Calculated properties

Compound, Symmetry, System, lab value, Functional, Calculated band gap [eV]
NaMn3O8, C2/m, -, -, HSE06 hybrid DFT, 0.59
C13H9N4S3, P-1, -, -, HSE06 hybrid DFT, 1.06
monoclinic Cu2B2SeS3, C2, -, -, GW (G0W0@r²SCAN), 2.70
cubic ZnCr5Se8, F-43m, -, -, HSE06 hybrid DFT, 0.22
monoclinic cupric oxide, -, -, -, B3LYP, 2.52
tetragonal Zr2Ni2InBi, I-42d, -, -, GW (G0W0@r²SCAN), 0.62
triclinic Mn(SO4)2 (manganese(IV) sulfate), P-1, -, -, HSE06 hybrid DFT, 2.59
monoclinic GeNbSe4, P2_1, -, -, HSE06 hybrid DFT, 1.28
tetragonal silver gallium sulfide, -, single point on the r2SCAN geometry, band gap = 2.75 eV (298 K), G0W0@HSE06, 2.85
tetragonal CuAl3As2Se2, P-4m2, -, -, GW (G0W0@r²SCAN), 2.28
rhombohedral Mg3RuO6, R-3, -, -, HSE06 hybrid DFT, 0.68
rhombohedral ZnRhF6, R-3, -, -, GW (G0W0@HSE06), 3.81
orthorhombic Cs3Cu2I5, Pnma, structure relaxed with r2SCAN+rVV10, band gap = 3.8 eV (single crystal), G0W0@r²SCAN, 4.61
La3BiO3, C2/m, -, -, GW (G0W0@r²SCAN), 1.34
monoclinic Cu2Ga2SeS3, C2, -, "CuGaS1.5Se0.5 (alloy, I-42d): optical gap = 2.14 eV (absorption)", GW (G0W0@r²SCAN), 1.93
TiAuIn, F-43m, -, -, GW (G0W0@r²SCAN), 0.49
monoclinic Cu2CdIn2Se5, Cm, -, -, GW (G0W0@HSE06), 0.86
rhombohedral Na5Ce3Se8, R-3m, -, -, HSE06 hybrid DFT, 1.41
zircon lutetium orthovanadate, -, single point on the r2SCAN geometry, band gap = 3.76 eV (optical absorption), G0W0@PBE, 4.90
monoclinic Na3Cr2ZrTe6, C2/m, -, -, HSE06 hybrid DFT, 0.28
cubic Ni2Sc2O7, Fd-3m, -, -, GW (G0W0@r²SCAN), 1.52
triclinic BaRuO4F, P-1, -, -, HSE06 hybrid DFT, 1.79
cubic Cu3Co4O12, Im-3, -, -, HSE06 hybrid DFT, 0.60
orthorhombic Ag2SnSe2S, Cmc2_1, -, -, GW (G0W0@HSE06), 1.23
orthorhombic Ca2RuO4 (dicalcium ruthenate), Cmce, -, -, HSE06 hybrid DFT, 0.13
orthorhombic CoAlF5, Immm, -, -, r²SCAN+U, 3.96
Na4CuPu3S8, R-3m, -, -, HSE06 hybrid DFT, 0.41
tetragonal Ce4ThO9, I-4, -, -, HSE06 hybrid DFT, 0.20
triclinic TlCaFe2Br8, P1, -, -, HSE06 hybrid DFT, 1.55
Ba5TaN4F2, Amm2, -, -, HSE06 hybrid DFT, 0.94
tetragonal BaAg2GeS4, I-42m, -, band gap = 2.12 eV (tetragonal), GW (G0W0@r²SCAN), 1.98
tetragonal AgIn2PSe2, I-4m2, -, -, GW (G0W0@r²SCAN), 0.94